First-principles data

Compound & Symmetry & Case & observed & Functional & Volume [Å³/atom] \\
\hline
CdPtF6 & R-3 & - & volume = 13.82 Å³/atom (diffraction) & PW91 & 15.0 \\
trigonal In6NP3Sb2 & P3m1, no. 156 & -2.4% uniaxial deformation along [1-100] & - & DFT-PBE & 27.4 \\
L10 CoPt & P4/mmm, no. 123 & - & volume = 13.34 Å³/atom (diffraction) & DFT-PBE & 13.5 \\
rhombohedral AsNaSe2 & R-3m, no. 166 & - & AsNaSe2 (Pc): volume = 25.47 Å³/atom (100 K, diffraction) & PET-OMat-S (machine-learned potential) & 23.7 \\